crystal	symmetry	system	theory	remark	result	experiment
Sc4GaC2Sb	P-6m2	-	MACE-MPA-0 (machine-learned potential)	-	shear modulus (Hill average) 53.62 GPa; Young's modulus (Hill average) 132.7 GPa; elastic constant C11 173.3 GPa; elastic constant C12 62.43 GPa; elastic constant C13 38.22 GPa; elastic constant C33 142.4 GPa	-
Sc3Rh7P4	C2/m	neutral Sc vacancy (14-fold site), 28-atom cell	r2SCAN meta-GGA	-	mean outward shift of the defect site's first shell of neighbours -0.016 Å; largest shift of a host atom 0.087 Å	-
monoclinic RbO₈	C2/m	-	DFT (PBEsol)	-	shortest distance between two atoms 1.224 Å	-
Cu2RhSe4	P2/m	-	HSE06 hybrid DFT	-	density of states within about 0.4 eV of the Fermi level 0.341 states/eV per atom	-
orthorhombic EuS₂	Immm	-	SOGGA	doubtful: it includes the strain energy of another functional's geometry	formation energy -1.49 eV per atom	-
orthorhombic Y₃AlN	Cmcm	-	PET-MAD-S 1.6 (machine-learned potential)	-	bulk modulus 69 GPa	-
TiRh₈	-	(110)-oriented film, approx. thickness: 11 Å, orientation: {100} (parent cubic basis), substitution: Pt for outermost Rh	N12	-	work function 4.94 eV	-
LaSc2Ni	P4/mmm	(110) surface, 6.9 Å film	SevenNet-l3i5 (machine-learned potential)	-	surface energy 0.60 J/m²	-
cubic TiVWMn	F4̄3m	-	MACE-MPA-0 (machine-learned potential)	without LO-TO splitting	highest zone-center phonon frequency 248 cm⁻¹	-
trigonal W₂MoSiC₄	P3m1	neutral C vacancy (V_C) (next to 3 Mo and 1 W), 32-atom supercell	HISS+SOC	-	density of states within about 0.4 eV of the Fermi level 0.365 states/eV per atom	-
cubic LaAg₅	F4̄3m	-	OFR2	-	density of states within about 0.4 eV of the Fermi level 0.509 states/eV per atom	-
(010)-oriented orthorhombic V₁₁Cr surface	Cmmm	18.8 Å thick layer	HSE06 hybrid DFT	-	calculated band gap 0.00 eV	-
hexagonal MnFeAs	P6̄2m	-	DFT (PBEsol)	-	lattice constant a 6.203 Å; lattice constant c 3.354 Å	a = 6.263, c = 3.544 Å (diffraction)
(001)-oriented monoclinic PtSbAs surface	P2₁/c	12.5 Å thick layer	DFT-LDA	-	work function 5.01 eV	-
monoclinic BiSbSSeTe	C2/m	-	r2SCAN+D3(BJ)	-	mean distance from Sb to its 6 nearest neighbours 2.915 Å; mean distance from Bi to its 6 nearest neighbours 2.939 Å	-
(100)-oriented monoclinic RbAgO₂ surface	C2/c	13.1 Å thick layer	HISS	-	calculated band gap 3.13 eV	-
(110)-oriented cubic MgPtPdAl surface	F4̄3m	17.4 Å thick layer	mBEEF	-	density of states within about 0.2 eV of the Fermi level 0.393 states/eV per atom	-
cubic HfCoNi₄	F4̄3m	-	r2SCAN meta-GGA	-	lattice constant a 6.643 Å	-
(112̄0)-oriented rhombohedral KTlO₂ surface	R3̄m	8.6 Å thick layer	HSE06 hybrid DFT	-	electron affinity 2.76 eV	-
rhombohedral Nb₂Fe₃Co	R3̄m	Au replacing Co (Au_Co), on 1 of 4 sublattice sites	OFR2	-	density of states within about 0.4 eV of the Fermi level 1.313 states/eV per atom; spin polarisation near the Fermi level 0.64 %; net spin moment of the cell 21.67 μB; largest spin moment on one atom 1.928 μB	-
Tl2ZnSiTe4	I-42m	-	DFT-LDA	-	mean electron effective mass 0.35 electron masses	-
orthorhombic TaAsTe	Immm	-	MGGAC	-	density of states within about 0.2 eV of the Fermi level 0.431 states/eV per atom	-
tetragonal Ta₂W	I4/mmm	-	PET-OMat-S (machine-learned potential)	-	formation energy -0.07 eV per atom	-
(010)-oriented orthorhombic RuCoCu₂Al₅ surface	Imm2	12.3 Å thick layer	r2SCAN meta-GGA	-	calculated band gap 0.00 eV	-